Simulation summary

LDA run on orthorhombic CrWB2 (Amm2, #38), under biaxial strain of +2.4% in the (100) plane, other dimensions fixed finished: average nearest-neighbor distance ⟨dNN⟩ = 2.028 Å, shortest B–neighbor distance in the first coordination shell = 1.799 Å, maximum distance from B to its first-shell neighbors = 1.799 Å
r2SCAN+rVV10 run on 1T-iron(II) iodide, uniaxial strain ε = +1% along [11-20] finished: magnetic moment per atom = 0.00 μB/atom
PBE run on hexagonal TiCoSi (P-62m, #189) finished: lowest optical phonon frequency at Γ (imaginary shown as negative) = 96.19 cm⁻¹
r2SCAN run on orthorhombic TiW2NbC4 (Pmm2, #25), at 15 GPa finished: mean atomic volume = 10.4 Å³ per atom
LAK run on B2NAs (P-3m1), on the lattice of B2NP finished: average DOS within approximately ±0.2 eV of the Fermi level = 0.234 states/eV per atom
MACE-MPA-0+D3(BJ) (machine-learned potential) run on monoclinic SnPtS4 (C2/m, #12), under biaxial strain of -2% in the (100) plane finished: mean atomic volume = 20.5 Å³ per atom
SevenNet-0 (machine-learned potential) run on rhombohedral ordered Ta0.8Nb0.2C (R-3m, #166) finished: lowest optical phonon frequency at Γ (imaginary shown as negative) = 69.58 cm⁻¹
vdW-DF-C09 run on rhombohedral CrCl3 (R-3), -0.75% uniaxial strain along [11-20] finished: magnetic moment per atom = 0.75 μB/atom; vs measured: unstrained CrCl3 (rhombohedral low-temperature phase, R-3): saturation moment per atom = 0.75 μB (in a saturating field, 2 K, magnetization)
PBEsol run on orthorhombic Pb2ZrSnO6 (Amm2, #38), under biaxial strain of +2% in the (001) plane finished: electron effective mass m* = 0.34 m₀
PBEsol run on face-centered cubic hafnium finished: elastic modulus C44 = 68.21 GPa, direction-averaged ωp = 6.573 eV, mean ρ0 × λ over crystal directions = 5.932 10⁻¹⁶ Ω m², isotropic Poisson ratio (VRH) = 0.306, vL (polycrystal) = 3.549 km s⁻¹, polycrystalline transverse sound velocity = 1.875 km s⁻¹; vs measured: Hf (P63/mmc): Poisson's ratio = 0.3 (polycrystal, 97% Hf, 2.8% Zr), longitudinal speed of sound = 3840 m/s (polycrystal); Hf (hcp, P63/mmc): transverse speed of sound = 2000 m/s, or 2 km/s
GW (G0W0@PBE) run on hexagonal carbon dioxide (P6_222, #180), at 3 GPa finished: calculated lowest direct band-gap energy E_dir = 9.459 eV
PBE run on InAl2P2As (P3m1), +2.25% shear strain between [1-100] and [11-20] finished: calculated electronic band gap = 0.69 eV
PBE run on trigonal ordered Si0.5Sn0.5 (P-3m1, #164) finished: average DOS within approximately ±0.2 eV of the Fermi level = 0.288 states/eV per atom
PBE run on rhombohedral ordered InP0.8As0.2 (R3m, #160), under biaxial strain of +3% in the (0001) plane finished: perpendicular strain ε⊥ along the (0001) normal = -1.569 %
r2SCAN run on tetragonal PbCaSn2O6 (P4/mmm, #123) finished: calculated electronic band gap = 2.45 eV
BLYP run on orthorhombic SnSi5 (Imm2, #44) finished: electron effective mass m* = 0.29 m₀
PBE run on orthorhombic Pt2CoGe2 (Amm2, #38), at 2.5 GPa finished: a-axis lattice constant = 7.503 Å, unit-cell parameter b = 3.421 Å, c-axis lattice parameter = 11.79 Å, crystal density = 13.04 g cm⁻³, average nearest-neighbor distance ⟨dNN⟩ = 2.463 Å, average nearest-neighbor distance at the 10-coordinate Co site = 2.618 Å
PBEsol run on ordered MoS0.5Se1.5, 2D sheet, -1.6% equibiaxial in-plane strain (remark: doubtful) finished: electron effective mass m* = 0.84 m₀
r2SCAN run on PbZn2SeTe2 (Cm) finished: heat of formation = -0.49 eV/atom
PBEsol run on W2MoS6, sheet finished: ionization potential = 5.81 eV
PBE run on hexagonal ordered W0.5Mo0.5SeTe (P-6m2, #187) finished: hole eff. mass (directional harmonic avg.) = 0.615 m₀
PBE run on hexagonal Al2PCl (P-6m2, #187) finished: electron effective mass m* = 0.50 m₀
PBE run on InGa3Sb4 (R3m), at 2 GPa finished: lowest optical phonon frequency at Γ (imaginary shown as negative) = 27.90 cm⁻¹
PBEsol run on TiPtSi (Pnma), -1.5% biaxial strain in the (001) plane finished: strain energy = 7.139 meV per atom, mean in-plane stress (negative in compression) = -5.450 GPa
PBEsol run on tetragonal Li2VSe2 (P-4m2, #115), FM ordering finished: heat of formation = -0.76 eV/atom
MACE-MPA-0 (machine-learned potential) run on LiLa2ZnTl2 (P-6m2) finished: heat of formation = -0.35 eV/atom
PBE run on GeSi3C4 (Cm), +2% biaxial strain in the (001) plane finished: average DOS within approximately ±0.2 eV of the Fermi level = 0.155 states/eV per atom, strain energy = 9.027 meV per atom, mean in-plane stress (negative in compression) = 6.193 GPa
r2SCAN run on trigonal Sn2GeGa5 (P3m1, #156) finished: heat of formation = 0.14 eV/atom
PET-OMat-S (machine-learned potential) run on orthorhombic TiHf2TaSi4 (Pmmm, #47) finished: bulk modulus = 135 GPa
r2SCAN+rVV10 run on orthorhombic GaBNP (Amm2, #38) (remark: doubtful) finished: average DOS within approximately ±0.4 eV of the Fermi level = 0.086 states/eV per atom
PBEsol run on orthorhombic SrCuOS (Cmcm, #63) finished: heat of formation = -1.40 eV/atom
SevenNet-0 (machine-learned potential) run on tetragonal ThSbSe (P4/nmm, #129) (remark: without LO-TO splitting) finished: highest-frequency Γ mode without LO–TO splitting = 135 cm⁻¹